Simulation summary

formula & space group & case & method & result & lab value \\
\hline
S$_2$Se$_2$SnZr & - & two-dimensional crystal, uniaxial ε = -2% along the shortest lattice translation & GGA-PBEsol & uniaxial stress (tension positive) -1.490 N/m & - \\
AlGa$_3$N$_4$ & Pm & - & PBE+D3 & CBM effective mass 0.20 m0 & - \\
half-Heusler MnPdSb & - & AFM, alternating (001) planes & GGA-PBE & net magnetization 0.00 μB/atom & MnPdSb (F-43m): net moment 1.32 μB/atom \\
Mo3ReS8 & Pmm2 & -2% biaxial strain in the (010) plane & LDA & electronic density of states near the Fermi level (within about 0.4 eV) 0.235 states/eV per atom & - \\
HfO$_8$Ti$_2$Zr & C222 & uniaxially strained by +3% along [010] & r²SCAN & strain energy E$_s$ 4.597 meV/atom; uniaxial stress (tension positive) 3.988 GPa & - \\
Ta$_5$Si$_3$ (pentatantalum trisilicide) & P6$_3$/mcm & in the unit cell of Mo$_5$Si$_3$ & GGA-PBE & mean nearest-neighbor separation 2.530 Å; mean distance between the Ta site and its first-shell neighbors 2.839 Å & - \\
Ag$_4$Cd$_2$InPd & R$\bar{3}$m & at a pressure of 4.5 GPa & GGA-PBE & a-axis length 4.653 Å; unit-cell edge length c 23.07 Å; density ρ 10.11 g/cm³; mean nearest-neighbor separation 2.814 Å; shortest Ag–neighbor distance in the first coordination shell 2.773 Å; distance from Ag to its farthest first-shell neighbor 3.340 Å & - \\
Al$_2$InP$_3$ & Pmm2 & (010)-plane biaxial strain: -3.6% & HSE06@PBE & theoretical band gap 1.65 eV & - \\